Q: What does r²SCAN give for TiSnO$_4$ [Pmma] (2 + 2 superlattice)?
A: The lattice thermal conductivity (κ$_{xx}$ + κ$_{yy}$ + κ$_{zz}$)/3 at 300 K is 9.639 W m⁻¹ K⁻¹ and the mean κ$_{lat}$ of the monoisotopic crystal at T = 300 K is 9.710 W m⁻¹ K⁻¹.

Task: estimate the PET-OMat-S (machine-learned potential) result for w-BN [P63mc].
Answer: lattice thermal conductivity (κ$_{xx}$ + κ$_{yy}$ + κ$_{zz}$)/3 at 300 K 620.4 W m⁻¹ K⁻¹, in-plane (⊥ c) lattice thermal conductivity at 300 K 637.7 W m⁻¹ K⁻¹, c-axis phonon thermal conductivity κ$_{ph}$ at T = 300 K 585.8 W m⁻¹ K⁻¹ and mean κ$_{lat}$ of the monoisotopic crystal at T = 300 K 1162 W m⁻¹ K⁻¹
In the lab, BN (cubic, F-43m) shows a thermal conductivity of 749 W/(m K) (300 K). In the lab, BN (hexagonal) shows a thermal conductivity of 3.9 W/(cm K) (polycrystal, in the basal plane, 298 K, compression-annealed pyrolytic, 2.18 g/cm3, 2 deg mosaic spread, steady-state heat flow). In the lab, BN (hexagonal, P63/mmc) shows a thermal conductivity of 3 W/(m K) (along c, approximate value).

Task: estimate the PET-OMat-S (machine-learned potential) result for ilmenite-type ZnTiO3 [R-3].
Answer: lattice thermal conductivity (κ$_{xx}$ + κ$_{yy}$ + κ$_{zz}$)/3 at 300 K 4.168 W m⁻¹ K⁻¹, in-plane (⊥ c) lattice thermal conductivity at 300 K 4.302 W m⁻¹ K⁻¹, c-axis phonon thermal conductivity κ$_{ph}$ at T = 300 K 3.902 W m⁻¹ K⁻¹ and mean κ$_{lat}$ of the monoisotopic crystal at T = 300 K 4.198 W m⁻¹ K⁻¹

Q: What does r²SCAN give for SrTaNO$_2$ [I4cm]?
A: The lattice thermal conductivity (κ$_{xx}$ + κ$_{yy}$ + κ$_{zz}$)/3 at 300 K is 8.269 W m⁻¹ K⁻¹, the in-plane (⊥ c) lattice thermal conductivity at 300 K is 8.748 W m⁻¹ K⁻¹ and the mean κ$_{lat}$ of the monoisotopic crystal at T = 300 K is 8.285 W m⁻¹ K⁻¹.

Task: estimate the PET-OMat-S (machine-learned potential) result for VFeSb [F-43m] (+1% uniaxial strain along [001]).
Answer: lattice thermal conductivity (κ$_{xx}$ + κ$_{yy}$ + κ$_{zz}$)/3 at 300 K 17.90 W m⁻¹ K⁻¹, in-plane (⊥ c) lattice thermal conductivity at 300 K 18.25 W m⁻¹ K⁻¹, c-axis phonon thermal conductivity κ$_{ph}$ at T = 300 K 17.19 W m⁻¹ K⁻¹ and mean κ$_{lat}$ of the monoisotopic crystal at T = 300 K 18.02 W m⁻¹ K⁻¹
Experiment gives unstrained VFeSb (F-43m) a thermal conductivity of 13 W/(m K) (300 K). Experiment gives unstrained VFeSb (half-Heusler, F-43m) a thermal conductivity of 13 W/(m K) (298 K).

Q: What does PET-OMat-S (machine-learned potential) give for GaAlN$_2$ [R3m] (-1% biaxial strain in the (0001) plane)?
A: The lattice thermal conductivity (κ$_{xx}$ + κ$_{yy}$ + κ$_{zz}$)/3 at 300 K is 145.7 W m⁻¹ K⁻¹, the in-plane (⊥ c) lattice thermal conductivity at 300 K is 164.0 W m⁻¹ K⁻¹, the c-axis phonon thermal conductivity κ$_{ph}$ at T = 300 K is 109.1 W m⁻¹ K⁻¹ and the mean κ$_{lat}$ of the monoisotopic crystal at T = 300 K is 158.3 W m⁻¹ K⁻¹.

Q: What does r²SCAN give for Li$_2$Be$_2$PAs [P4mm]?
A: The lattice thermal conductivity (κ$_{xx}$ + κ$_{yy}$ + κ$_{zz}$)/3 at 300 K is 6.827 W m⁻¹ K⁻¹, the in-plane (⊥ c) lattice thermal conductivity at 300 K is 8.090 W m⁻¹ K⁻¹ and the mean κ$_{lat}$ of the monoisotopic crystal at T = 300 K is 6.864 W m⁻¹ K⁻¹.

Task: estimate the PET-OMat-S (machine-learned potential) result for rhombohedral LiNbO$_3$ [R3c].
Answer: lattice thermal conductivity (κ$_{xx}$ + κ$_{yy}$ + κ$_{zz}$)/3 at 300 K 3.405 W m⁻¹ K⁻¹, in-plane (⊥ c) lattice thermal conductivity at 300 K 2.946 W m⁻¹ K⁻¹, c-axis phonon thermal conductivity κ$_{ph}$ at T = 300 K 4.324 W m⁻¹ K⁻¹ and mean κ$_{lat}$ of the monoisotopic crystal at T = 300 K 3.410 W m⁻¹ K⁻¹
Experimentally, it has a thermal conductivity of 4.6 W/(m K), a thermal conductivity of 4.5 W/(m K) (single crystal, in the basal plane, 300 K) and a thermal conductivity of 4.4 W/(m K) (single crystal, along c, 300 K).

Q: What does PET-OMat-S (machine-learned potential) give for SrO2 [C2/c] (-1.5% biaxial strain in the (001) plane)?
A: The lattice thermal conductivity (κ$_{xx}$ + κ$_{yy}$ + κ$_{zz}$)/3 at 300 K is 5.191 W m⁻¹ K⁻¹ and the mean κ$_{lat}$ of the monoisotopic crystal at T = 300 K is 5.201 W m⁻¹ K⁻¹.

Q: What does PET-OMAD-S (machine-learned potential) give for SnS$_2$ [I-42d]?
A: The lattice thermal conductivity (κ$_{xx}$ + κ$_{yy}$ + κ$_{zz}$)/3 at 300 K is 1.570 W m⁻¹ K⁻¹, the in-plane (⊥ c) lattice thermal conductivity at 300 K is 1.238 W m⁻¹ K⁻¹, the c-axis phonon thermal conductivity κ$_{ph}$ at T = 300 K is 2.233 W m⁻¹ K⁻¹ and the mean κ$_{lat}$ of the monoisotopic crystal at T = 300 K is 1.590 W m⁻¹ K⁻¹.
In the lab, SnS2 (P-3m1) shows a thermal conductivity of 3.45 W/(m K) (nanostructure, 16 nm, in the basal plane, 295 K, microfabricated thermoelectric measurement platform).

Q: What does r²SCAN give for HfSiC$_2$ [P6$_3$mc] (remark: doubtful: two programs disagree under PBEsol)?
A: The lattice thermal conductivity (κ$_{xx}$ + κ$_{yy}$ + κ$_{zz}$)/3 at 300 K is 40.29 W m⁻¹ K⁻¹, the in-plane (⊥ c) lattice thermal conductivity at 300 K is 46.45 W m⁻¹ K⁻¹, the c-axis phonon thermal conductivity κ$_{ph}$ at T = 300 K is 27.98 W m⁻¹ K⁻¹ and the mean κ$_{lat}$ of the monoisotopic crystal at T = 300 K is 41.48 W m⁻¹ K⁻¹.

Q: What does PET-OMAD-S (machine-learned potential) give for α-rhombohedral B (-1.5% uniaxial strain along [11-20])?
A: The lattice thermal conductivity (κ$_{xx}$ + κ$_{yy}$ + κ$_{zz}$)/3 at 300 K is 118.4 W m⁻¹ K⁻¹, the in-plane (⊥ c) lattice thermal conductivity at 300 K is 103.2 W m⁻¹ K⁻¹, the c-axis phonon thermal conductivity κ$_{ph}$ at T = 300 K is 148.9 W m⁻¹ K⁻¹ and the mean κ$_{lat}$ of the monoisotopic crystal at T = 300 K is 142.4 W m⁻¹ K⁻¹.
In experiments on unstrained B (rhombohedral, R-3m), the thermal conductivity is 27 W/(m K) (298 K). In experiments on unstrained B (β-B, R-3m), the thermal conductivity is 27 W/(m K). In experiments on unstrained B (β-rhombohedral, R-3m), the thermal conductivity is 27.4 W/(m K) (298 K).

Task: estimate the PET-OMat-S+D3(BJ) (machine-learned potential) result for HfS2 [R-3m].
Answer: lattice thermal conductivity (κ$_{xx}$ + κ$_{yy}$ + κ$_{zz}$)/3 at 300 K 10.69 W m⁻¹ K⁻¹, in-plane (⊥ c) lattice thermal conductivity at 300 K 14.57 W m⁻¹ K⁻¹, c-axis phonon thermal conductivity κ$_{ph}$ at T = 300 K 2.931 W m⁻¹ K⁻¹ and mean κ$_{lat}$ of the monoisotopic crystal at T = 300 K 10.75 W m⁻¹ K⁻¹

Q: What does PET-MAD-S 1.6 (machine-learned potential) give for Ga$_2$SeTe$_2$ [Imm2] (at 2 GPa)?
A: The lattice thermal conductivity (κ$_{xx}$ + κ$_{yy}$ + κ$_{zz}$)/3 at 300 K is 6.003 W m⁻¹ K⁻¹ and the mean κ$_{lat}$ of the monoisotopic crystal at T = 300 K is 6.168 W m⁻¹ K⁻¹.

Task: estimate the r²SCAN result for NaO [P6$_3$/mmc].
Answer: lattice thermal conductivity (κ$_{xx}$ + κ$_{yy}$ + κ$_{zz}$)/3 at 300 K 3.805 W m⁻¹ K⁻¹, in-plane (⊥ c) lattice thermal conductivity at 300 K 4.361 W m⁻¹ K⁻¹, c-axis phonon thermal conductivity κ$_{ph}$ at T = 300 K 2.692 W m⁻¹ K⁻¹ and mean κ$_{lat}$ of the monoisotopic crystal at T = 300 K 3.806 W m⁻¹ K⁻¹

Task: estimate the r²SCAN result for Rb2MgZnF6 [Fm-3m].
Answer: lattice thermal conductivity (κ$_{xx}$ + κ$_{yy}$ + κ$_{zz}$)/3 at 300 K 3.874 W m⁻¹ K⁻¹ and mean κ$_{lat}$ of the monoisotopic crystal at T = 300 K 3.903 W m⁻¹ K⁻¹